{"compound": "tetragonal ordered TiSi0.5Sn0.5", "space_group": "I-4m2", "method": "rSCAN", "density of states within about 0.2 eV of the Fermi level [states/eV per atom]": 0.775, "mean Fermi velocity [10⁵ m/s]": 3.159}
{"compound": "tetragonal YSc2InN4", "space_group": "P4mm", "method": "DFT-r2SCAN", "lattice constant a [Å]": 3.294, "lattice constant c [Å]": 9.329, "density [g/cm³]": 5.735, "mean distance to the nearest neighbour [Å]": 2.244, "shortest distance from In to its first shell of neighbours [Å]": 2.290, "longest distance from In to its first shell of neighbours [Å]": 2.571}
{"compound": "orthorhombic WMoRu3Rh3", "space_group": "Amm2", "method": "DFT-HSE06", "formation energy [eV per atom]": -0.26}
{"compound": "tetragonal ordered Mg0.5Zn0.5O", "space_group": "P-4m2", "system": "under an applied pressure of 4.5 GPa", "method": "QSGW", "calculated smallest direct gap [eV]": 5.696, "experimental value": "Mg0.5Zn0.5O (alloy, P63mc): band gap = 4.5 eV (film)"}
{"compound": "trigonal LaAl2Si2", "space_group": "P-3m1", "system": "+1% (0001) biaxial strain", "method": "DFT-HSE06", "lowest optical phonon at the zone centre (negative if imaginary) [cm⁻¹]": 135.1}
{"compound": "rhombohedral ScAsS3", "space_group": "R3c", "method": "BLYP", "volume [Å³ per atom]": 25.6}
{"compound": "monoclinic Tl2Ga3P3S3", "space_group": "Pm", "method": "r2SCAN+SOC", "electron effective mass [electron masses]": 0.14}
{"compound": "tetragonal Ag2CuIn", "space_group": "P4/mmm", "method": "r2SCAN-L", "remark": "doubtful: it includes the strain energy of another functional's geometry", "formation energy [eV per atom]": 0.05}
{"compound": "HfSn3Zr4P2", "space_group": "Fmmm", "method": "DFT-PBEsol", "volume [Å³ per atom]": 23.7}
{"compound": "monoclinic Mg2Bi3As", "space_group": "C2", "method": "DFT-PBEsol", "volume [Å³ per atom]": 29.7}
{"compound": "monoclinic Al2Rh", "space_group": "C2/m", "method": "DFT-r2SCAN", "mean distance from the Rh site to its 12 nearest neighbours [Å]": 2.754}
{"compound": "triclinic copper(II) metavanadate", "space_group": "P-1", "method": "DFT-HSE06", "lowest optical phonon at the zone centre (negative if imaginary) [cm⁻¹]": 95.62}
{"compound": "Y2RuNi", "space_group": "P4/mmm", "method": "HSE12", "calculated band gap [eV]": 0.00}
{"compound": "orthorhombic MgZr3N", "space_group": "Pmmm", "system": "-1.2% (100) biaxial strain", "method": "DFT-HSE06", "density of states within about 0.2 eV of the Fermi level [states/eV per atom]": 0.349, "energy relative to the unstrained cell [meV/atom]": 4.317, "mean in-plane stress, positive in tension [GPa]": -3.127}
{"compound": "K2GaCoO4", "space_group": "Pm", "method": "DFT-r2SCAN", "calculated band gap [eV]": 1.58}
{"compound": "rhombohedral Li2NbPO6", "space_group": "R-3", "method": "DFT-PBEsol", "hole mass (harmonic mean over directions) [m_e]": 1.993, "shear modulus (Hill average) [GPa]": 137.7, "Young's modulus (Hill average) [GPa]": 329.8, "elastic constant C11 [GPa]": 359.9, "elastic constant C12 [GPa]": 62.13}
{"compound": "cubic TiNbMoCu", "space_group": "F-43m", "system": "(001) plane strained biaxially by +1%, remaining dimensions unchanged", "method": "DFT-r2SCAN", "density of states within about 0.2 eV of the Fermi level [states/eV per atom]": 0.953, "mean Fermi velocity [10⁵ m/s]": 3.418, "energy relative to the unstrained cell [meV/atom]": 3.548, "mean in-plane stress, positive in tension [GPa]": 3.690}
{"compound": "tetragonal MgSc2Hf", "space_group": "P4/mmm", "method": "WC", "density of states within about 0.2 eV of the Fermi level [states/eV per atom]": 1.086, "mean Fermi velocity [10⁵ m/s]": 2.149}
{"compound": "monoclinic ordered ZnGeP1.5Sb0.5", "space_group": "C2", "system": "constrained to the Zn2Ge2P3As lattice", "method": "DFT-HSE06", "calculated smallest direct gap [eV]": 1.467}
{"compound": "orthorhombic In3AsSb2", "space_group": "Pmm2", "method": "AM05", "remark": "doubtful: it includes the strain energy of another functional's geometry", "formation energy [eV per atom]": -0.12}
{"compound": "cubic HfPtNiIn", "space_group": "F-43m", "method": "DFT-PBEsol", "lowest optical phonon at the zone centre (negative if imaginary) [cm⁻¹]": 74.01}
{"compound": "YLuTa2O8", "space_group": "C2", "method": "MACE-MPA-0 (machine-learned potential)", "shear modulus (Hill average) [GPa]": 71.07, "Young's modulus (Hill average) [GPa]": 185.3, "highest zone-centre vibration of the computed cell [cm⁻¹]": 789.3, "energy of mixing from YTaO4 and LuTaO4 in the C2/c structure [meV/atom]": 3.040, "Poisson's ratio (Hill average)": 0.304, "longitudinal speed of sound in a polycrystal [km/s]": 5.460}
{"compound": "monoclinic MgNb2O2F8", "space_group": "C2/m", "method": "HSE06+D3(BJ)", "remark": "doubtful", "hole mass (harmonic mean over directions) [m_e]": 5.530}
{"compound": "KSrHgAs", "space_group": "F-43m", "method": "WC", "hole mass (harmonic mean over directions) [m_e]": 0.280}
{"compound": "rhombohedral Cs2Na2HgAs2", "space_group": "R-3m", "method": "DFT-HSE06", "volume [Å³ per atom]": 39.0}
{"compound": "Ti2Os", "space_group": "P-3m1", "method": "DFT-PBEsol", "formation energy [eV per atom]": -0.48}
{"compound": "corundum-type indium sulphide", "method": "DFT-HSE06", "calculated band gap [eV]": 1.45, "experimental value": "In2S3 (I41/amd): band gap = 2.1 eV"}
{"compound": "tetragonal ordered KBr0.2I0.8", "space_group": "I4/mmm", "method": "DFT-PBEsol", "volume [Å³ per atom]": 41.5}
{"compound": "tetragonal ordered Hf0.5Zr0.5NbGe", "space_group": "I4mm", "method": "WC+SOC", "density of states within about 0.2 eV of the Fermi level [states/eV per atom]": 0.488}
{"compound": "HfVSi2O7", "space_group": "C2", "system": "at 1.5 GPa", "method": "SCAN", "magnetic moment [μB per atom]": 0.27}
{"compound": "tetragonal YV2Ga2", "space_group": "I4/mmm", "method": "HISS", "volume [Å³ per atom]": 17.3}
{"compound": "Na2CdI4", "space_group": "Cmmm", "method": "r2SCANh", "calculated smallest direct gap [eV]": 3.579}